Formula; Space group; Case; experimental value; Functional; Remark; Result
HfSnO₄; No. 65; Sb at the Sn position, sublattice concentration 1/8; -; AK13; -; "computed widest gap near the Fermi level 2.627 eV; computed gap between filled and empty levels 0.000 eV"
PbCdSeTe; No. 160; As at the Te position, sublattice concentration 1/7; -; DFT (r2SCAN); -; "computed widest gap near the Fermi level 1.561 eV; computed gap between filled and empty levels 0.000 eV"
alpha-tin(II) sulfide; No. 62; -; band gap 1.07 eV (orthorhombic, ceramic); DFT (LDA); -; "computed widest gap near the Fermi level 0.969 eV; computed gap between filled and empty levels 0.969 eV"
B3Si; Imma; Fe substituting for Si (site 1 of 2), 1 in 8; undoped B3Si (Imma): band gap 2.0 eV (diffuse reflectance); B1WC; doubtful: the k-points may have missed a band edge, or a crossing of bands; "computed widest gap near the Fermi level 0.839 eV; computed gap between filled and empty levels 0.839 eV"
V₂O₃F₃; No. 1; Nb at the vanadium position (site 1 of 4), sublattice concentration 1/12; -; HSE03; doubtful; computed widest gap near the Fermi level 2.752 eV
Sr₄CaO₅; No. 87; Na at the Ca position, sublattice concentration 1/4; -; TM; doubtful: the moment doesn't fit the electron count, so bands are partly filled on this k-mesh; "computed widest gap near the Fermi level 3.380 eV; computed gap between filled and empty levels 0.000 eV"
Cd₂ZnS₂Se; No. 1; In at the Cd position (site 4 of 4), sublattice concentration 1/8; -; hybrid DFT (HSE06); -; "computed widest gap near the Fermi level 1.484 eV; computed gap between filled and empty levels 0.000 eV"
Ba2TiSnO6; Fm-3m; S substituting for O, 1 in 24; -; MS2; -; "computed widest gap near the Fermi level 2.679 eV; computed gap between filled and empty levels 2.679 eV"
hexagonal gallium sesquisulfide; -; Ge at the S position (site 3 of 3), sublattice concentration 1/18; undoped Ga2S3 (Cc): band gap 2.8 eV; DFT (r2SCAN); -; "computed widest gap near the Fermi level 1.424 eV; computed gap between filled and empty levels 1.424 eV"
AlGaN2; P3m1; -; -; HSE06+D3(BJ); -; "computed widest gap near the Fermi level 4.121 eV; computed gap between filled and empty levels 4.121 eV"
Cd₄S₃Se; No. 115; -; -; HISS; -; "computed widest gap near the Fermi level 2.303 eV; computed gap between filled and empty levels 2.303 eV"
SbAsS3; Pnma; Cl substituting for S (2-fold site), 1 in 24; SbAsS3 (amorphous): optical gap 1.93 eV (film, 298 K, indirect allowed Tauc fit, as-prepared, optical transmission); HSE06+D3(BJ); -; "computed widest gap near the Fermi level 1.173 eV; computed gap between filled and empty levels 0.000 eV"
SrSnGeO₅; No. 15; neutral O interstitial, supercell of 32 atoms; -; DFT (PBEsol); -; "computed widest gap near the Fermi level 2.147 eV; computed gap between filled and empty levels 2.147 eV"
In₂Ga₂Se₃Te; No. 6; neutral Se-site vacancy (site 2 of 6), supercell of 32 atoms; -; HSE06+D3(BJ); -; "computed widest gap near the Fermi level 0.786 eV; computed gap between filled and empty levels 0.786 eV"
In₅Al₃As₈; No. 6; neutral In-site vacancy (site 2 of 5), supercell of 32 atoms; -; HISS; doubtful: the moment doesn't fit the electron count, so bands are partly filled on this k-mesh; "computed widest gap near the Fermi level 0.546 eV; computed gap between filled and empty levels 0.000 eV; net spin moment of the cell 1.5 μB; largest spin moment on one atom 0.420 μB"
Zn₄S₃Te; No. 8; neutral O interstitial, supercell of 32 atoms; -; hybrid DFT (HSE06); -; "computed widest gap near the Fermi level 1.801 eV; computed gap between filled and empty levels 1.801 eV"
Cs₂AgAuCl₂Br₄; No. 139; -; -; DD-r²SCANH; -; "computed widest gap near the Fermi level 1.693 eV; computed gap between filled and empty levels 1.485 eV"
Ba₂Sr₇; No. 162; neutral H interstitial, supercell of 27 atoms; -; hybrid DFT (HSE06); doubtful; "computed widest gap near the Fermi level 0.200 eV; computed gap between filled and empty levels 0.200 eV"
CuAsO4; I-4; Zn substituting for Cu, 1 in 4; -; hybrid DFT (HSE06); -; "computed widest gap near the Fermi level 2.917 eV; computed gap between filled and empty levels 0.763 eV; net spin moment of the cell 1 μB; largest spin moment on one atom 0.159 μB"
Ba₄MnTaO₈; No. 65; neutral O-site vacancy (next to 1 Mn and 1 Ta), supercell of 28 atoms; -; hybrid DFT (HSE06); -; "computed widest gap near the Fermi level 0.786 eV; computed gap between filled and empty levels 0.303 eV; net spin moment of the cell 8 μB; largest spin moment on one atom 4.509 μB"
WSSe; -; Sb at the W position (next to 4 S and 2 Se) in a sheet, Sb doping level: 8.33%; -; DFT (PBEsol); -; "computed widest gap near the Fermi level 0.493 eV; computed gap between filled and empty levels 0.000 eV"
HfZr2S3Se3; -; sheet; -; hybrid DFT (HSE06); -; "computed widest gap near the Fermi level 1.589 eV; computed gap between filled and empty levels 1.589 eV"
CdInGaO4; Cm; neutral In vacancy (6-fold site), 28-atom cell; -; DFT (r2SCAN); -; "computed widest gap near the Fermi level 0.851 eV; computed gap between filled and empty levels 0.000 eV"
LuAlNb₂O₈; No. 1; Ti at the Nb position (6-fold site), sublattice concentration 1/6; -; DD-PBE0; -; "computed widest gap near the Fermi level 3.770 eV; computed gap between filled and empty levels 3.770 eV; net spin moment of the cell 1 μB; largest spin moment on one atom 0.823 μB"
RbGeSbBr6; P312; -; -; hybrid DFT (HSE06); -; "computed widest gap near the Fermi level 3.411 eV; computed gap between filled and empty levels 3.411 eV"
Ra2YOsO6; Fm-3m; Cs substituting for Ra, 1 in 8; -; r²SCAN+D3(BJ)-ATM; not the ground state; "computed widest gap near the Fermi level 0.459 eV; computed gap between filled and empty levels 0.000 eV"
NbW₂ReSe₈; No. 44; -; -; r²SCAN+D3(BJ); -; "computed widest gap near the Fermi level 0.808 eV; computed gap between filled and empty levels 0.808 eV"
LiNbO3-type ZnGeO3; R3c; -; -; DFT (LDA); -; "computed widest gap near the Fermi level 1.794 eV; computed gap between filled and empty levels 1.794 eV"
Sr₅As₃H; No. 193; -; -; DFT (LDA); -; "computed widest gap near the Fermi level 0.554 eV; computed gap between filled and empty levels 0.554 eV"
Pt₃Se₄Te₂; -; neutral Pt-site vacancy (next to 3 Se and 3 Te) in a sheet, supercell of 27 atoms; -; DFT (r2SCAN); -; "computed widest gap near the Fermi level 0.340 eV; computed gap between filled and empty levels 0.340 eV"
In2Al4P5Sb; Cm; neutral P-on-Al antisite (site 4 of 4), 36-atom cell; -; GW (G₀W₀@r²SCAN); -; "computed widest gap near the Fermi level 0.690 eV; computed gap between filled and empty levels 0.690 eV"
ilmenite-type magnesium metagermanate; No. 148; C at the Ge position, sublattice concentration 1/8; undoped MgGeO3 (Pbca): optical gap 5.68 eV (polycrystal, 295 K, diffuse reflectance); DFT (LDA); -; "computed widest gap near the Fermi level 3.106 eV; computed gap between filled and empty levels 3.106 eV"